At the r2SCAN meta-GGA level, a sheet of Hf3S5Se (R3) (2 layers) shows an ionisation energy of 6.53 eV. At the PBEsol+D3 level, the (112̄0) surface plane of Cd₂IP (P3m1) (slab thickness = 6.5 Å) shows an ionisation energy of 5.41 eV. At the DFT (PBE) level, the (101̄0) surface plane of 2H-Si₀.₅Ge₀.₅ (H-passivated thin film, t = 6.8 Å) shows an ionisation energy of 4.57 eV. According to PBE+D3(BJ), a 2D sheet of 1T-hafnium(IV) sulfide (1-layer) has an ionisation energy of 6.35 eV. Experimentally, SrF2 (Fm-3m) has an ionisation energy of 10.96 eV (printed as work function, Fermi energy plus half the gap). At the PW91 level, the (111) surface plane of cubic strontium difluoride (Fm3̄m) (slab thickness = 13.3 Å) shows an ionisation energy of 7.27 eV. Experimentally, CsPbBr3 (Pnma) has an ionisation energy of 5.8 eV (film). At the DFT-LDA level, the (100) surface of CsPbBr3 (I4/mcm) (11.9 Å film) shows an ionisation energy of 5.91 eV. At the r2SCAN meta-GGA level, the (100) surface plane of ordered AlSe₀.₅S₀.₅ (Pmn2₁) (slab thickness = 7.5 Å) shows an ionisation energy of 6.21 eV. When MoS2 (2H monolayer, P63/mmc) is measured, the ionisation energy is 6.02 eV (monolayer, UPS). At the HSE06@PBE level, a sheet of 3R-MoS2 (R3m) (1 layer) shows an ionisation energy of 6.11 eV.